{"formula": "LiCoF₄", "sg": "P2₁/c, monoclinic", "case": "antiferromagnetic order between adjacent (001) planes", "xc": "HSEsol", "calculated lowest direct bandgap [eV]": 4.101, "maximum atom-resolved spin moment [μB]": 3.287, "experiment": "LiCoF4 (P21/c): ordered moment 3.62 μB (for Co, 2 K, neutron powder diffraction)"}
{"formula": "ordered Ta₀.₅Nb₀.₅C", "sg": "P6̄, hexagonal", "case": "(0001) in-plane biaxial strain of +2.4%", "xc": "DFT-PBEsol", "remark": "doubtful: the cell isn't fully relaxed", "cell volume per atom [Å³ per atom]": 12.3}
{"formula": "Hf3TiO8", "sg": "P-4m2", "xc": "DFT-PBE", "cell volume per atom [Å³ per atom]": 11.1}
{"formula": "MgZn3O4", "sg": "P3m1", "case": "-3.6% biaxial strain in the (11-20) plane", "xc": "AM05", "harmonic average of the effective mass of holes over crystal directions [mₑ]": 0.863}
{"formula": "α-Sr₃P₂O₈", "sg": "R3̄m, rhombohedral", "xc": "DFT (LDA)", "remark": "without LO-TO splitting", "ω_max(Γ) [cm^-1]": 1056, "experiment": "highest zone-centre phonon 1071 cm⁻¹ (powder, Raman)"}
{"formula": "4H-SiC", "sg": "P63mc", "xc": "DFT (LDA)", "relative total energy (R3m phase taken as zero) [meV atom⁻¹]": -0.44}
{"formula": "HfZrNb2N4", "sg": "Pmmm", "case": "+2.25% biaxial strain in the (100) plane, other dimensions held", "xc": "DFT-PBE", "average distance from each atom to its closest neighbor [angstrom]": 2.263, "shortest Zr–X distance (X in the first shell) [angstrom]": 2.298, "maximum first-shell Zr–neighbour separation r_max [angstrom]": 2.303}
{"formula": "ZnHgSeTe", "sg": "Pmm2", "case": "on the lattice of CdHgSeTe", "xc": "PET-OMat-S (machine-learned potential)", "bulk modulus [GPa]": 24}
{"formula": "NiSiN2", "sg": "P3m1", "case": "+4.5% shear strain between [11-20] and [0001]", "xc": "DFT-PBE", "remark": "doubtful: it includes the strain energy of another functional's geometry", "strain-induced change in total energy [meV atom⁻¹]": 3.923}
{"formula": "Ga₅AlP₅As", "sg": "Cm, monoclinic", "xc": "DFT (LDA)", "formation energy [eV/atom]": -0.27}
{"formula": "MgCuSn2H6", "sg": "Amm2", "xc": "SCAN", "density of electronic states g(E) within roughly 0.2 eV on either side of the Fermi level [states/eV per atom]": 0.132}
{"formula": "Mo₃NbSe₈", "sg": "Pmm2, orthorhombic", "xc": "SCAN", "calculated VBM–CBM gap [eV]": 0.00}
{"formula": "TiMo₃Fe₈", "sg": "P3m1, trigonal", "case": "-1.5% [0001] uniaxial strain, lateral dimensions fixed", "xc": "DFT-PBE", "density of electronic states g(E) within roughly 0.4 eV on either side of the Fermi level [states/eV per atom]": 1.351}
{"formula": "Sr₂ScNbO₆", "sg": "Amm2, orthorhombic", "xc": "MACE-MPA-0 (machine-learned potential)", "lowest zone-center optical phonon frequency (negative if imaginary) [cm^-1]": 53.14}
{"formula": "ordered Sn₀.₅Ge₀.₂₅Si₀.₂₅O₂", "sg": "Cmmm, orthorhombic", "case": "uniaxial strain ε = +0.75% along [010]", "xc": "DFT-PBEsol", "remark": "doubtful: the differences between the cells may be largely numerical noise or rounding", "harmonic average of the effective mass of holes over crystal directions [mₑ]": 1.380}
{"formula": "LaAlO₃ (LAO)", "sg": "Imma, orthorhombic", "case": "uniaxial strain ε = +1% along [001]", "xc": "MACE-MPA-0+D3(BJ) (machine-learned potential)", "cell volume per atom [Å³ per atom]": 11.0, "experiment": "unstrained LaAlO3 (Pm-3m): volume 11.08 Å³/atom (diffraction)"}
{"formula": "Na₂La₂Si₃O₁₀", "sg": "I4/mmm, tetragonal", "case": "(001) in-plane biaxial strain of -0.8%", "xc": "DFT-r2SCAN", "harmonic average of the effective mass of holes over crystal directions [mₑ]": 1.267, "strain-induced change in total energy [meV atom⁻¹]": 1.643, "average in-plane stress (tensile positive) [GPa]": -3.121}
{"formula": "GdRhPdSi₂", "sg": "P4/nmm, tetragonal", "xc": "PBE+U", "net magnetic moment μ [μ_B/atom]": 1.43}
{"formula": "Zr₃N₂O₃", "sg": "Cmcm, orthorhombic", "case": "uniaxial strain ε = +1% along [001]", "xc": "DFT-PBEsol", "maximum first-shell Zr–neighbour separation r_max [angstrom]": 2.327, "average transverse strain [%]": -0.241}
{"formula": "ZrPtGe₂", "sg": "Pmc2₁, orthorhombic", "xc": "PET-OMat-S (machine-learned potential)", "polycrystalline shear modulus in the Voigt-Reuss-Hill approximation [GPa]": 35.77, "Young's modulus (Voigt–Reuss–Hill average) [GPa]": 97.50, "polycrystalline Poisson's ratio ν (Hill average)": 0.363, "polycrystalline longitudinal elastic wave velocity vl [km s⁻¹]": 4.124, "aggregate shear-wave velocity VS [km s⁻¹]": 1.914, "θD^el [K]": 243.3}
{"formula": "Al₂Ga₃N₃As₂", "sg": "R3m, rhombohedral", "xc": "rev-vdW-DF2", "formation energy [eV/atom]": -0.22}
{"formula": "In2GaAlO6", "sg": "Cm", "case": "+2% biaxial strain in the (001) plane", "xc": "DFT-PBEsol", "calculated VBM–CBM gap [eV]": 1.37}
{"formula": "CsInS₂", "sg": "I4/mcm, tetragonal", "xc": "DFT-r2SCAN", "low-frequency dielectric constant": 7.6}
{"formula": "ordered Sn₀.₅Si₀.₅O₂", "sg": "P2, monoclinic", "case": "uniaxial strain ε = -2% along [010]", "xc": "DFT-r2SCAN", "cell volume per atom [Å³ per atom]": 13.8}
{"formula": "Sr₂TiNbO₆", "sg": "P4/mmm, tetragonal", "case": "(001) in-plane biaxial strain of +3%", "xc": "DFT-r2SCAN", "lattice parameter along the a axis [angstrom]": 5.784, "length of lattice vector c [angstrom]": 3.926, "theoretical density [g/cc]": 5.209, "average distance from each atom to its closest neighbor [angstrom]": 2.169, "shortest O–X distance (X in the first shell) [angstrom]": 1.963, "maximum first-shell O–neighbour separation r_max [angstrom]": 2.049}
{"formula": "δ-gallium selenide", "sg": "P6₃mc, hexagonal", "case": "uniaxial strain ε = +0.5% along [112̄0]", "xc": "r²SCAN+D3(BJ)", "lattice parameter along the a axis [angstrom]": 3.756, "length of lattice vector c [angstrom]": 32.04, "theoretical density [g/cc]": 5.030, "average distance from each atom to its closest neighbor [angstrom]": 2.443, "shortest Se–X distance (X in the first shell) [angstrom]": 2.456, "maximum first-shell Se–neighbour separation r_max [angstrom]": 2.460, "experiment": "unstrained GaSe (4-layer polytype, P63mc): a = 3.755, c = 31.99 Å (crystal structure determination); unstrained GaSe (phase not stated): density 5.03 g/cm³ (298 K)"}
{"formula": "Sc₅InN₆", "sg": "P3̄m1, trigonal", "xc": "DFT-PBE", "electron effective mass [mₑ]": 0.34}
{"formula": "BeSe (beryllium selenide)", "sg": "P4₂/mnm, tetragonal", "xc": "DFT-r2SCAN", "electron effective mass [mₑ]": 0.45}
{"formula": "MnFe₃Ni₄", "sg": "P2/m, monoclinic", "case": "(001) in-plane biaxial strain of -1.5%", "xc": "DFT-PBEsol", "lattice parameter along the a axis [angstrom]": 4.252, "cell parameter along the b axis [angstrom]": 2.425, "length of lattice vector c [angstrom]": 8.243, "theoretical density [g/cc]": 9.039, "average distance from each atom to its closest neighbor [angstrom]": 2.425, "shortest Mn–X distance (X in the first shell) [angstrom]": 2.425}
{"formula": "Na₂NbSbO₆", "sg": "R3̄, rhombohedral", "case": "R3̄ atomic arrangement with 0% mixed pairs", "xc": "DFT-PBE", "theoretical density [g/cc]": 4.412, "average distance from each atom to its closest neighbor [angstrom]": 2.039, "lattice parameter along the a axis [angstrom]": 5.383, "length of lattice vector c [angstrom]": 32.10}
{"formula": "SiO₂ (silica)", "sg": "I4₁/amd, tetragonal", "xc": "DFT-PBE", "formation energy [eV/atom]": -2.56, "experiment": "SiO2 (phase not stated): formation enthalpy -911 kJ/mol, or -3.15 eV/atom"}
{"formula": "LiInO₂ (lithium indium oxide)", "sg": "P6̄m2, hexagonal", "case": "pressure: 4 GPa", "xc": "DFT-PBEsol", "calculated VBM–CBM gap [eV]": 0.54, "experiment": "LiInO2 (tetragonal, I41/amd) at ambient pressure: band gap 4.0 eV (powder, UV-vis diffuse reflectance)"}